| formula | space group | functional | volume per atom [Å³/atom] | experiment |
|---|---|---|---|---|
| CsAtF | I4/mmm, #139 | r²SCAN+rVV10 | 35 | - |
| C3H3N3S3 | P-1, #2 | r²SCAN+rVV10 | 13 | volume = 13.68 Å³/atom (diffraction) |
| VRhPtZn | P4mm, #99 | r2SCAN | 14 | - |
| Sr2EuSe3 | P-3m1 | r²SCAN+rVV10 | 30 | - |
| Hf2ZrAu4Sn4 | I-42m, #121 | r2SCAN | 24 | - |
| CoIrSi | P4/nmm | r2SCAN | 12 | - |
| K2NaIrF6 | I4/m, #87 | r2SCAN | 15 | - |
| Rb3AuBrCl | P21/m | r²SCAN+rVV10 | 39 | - |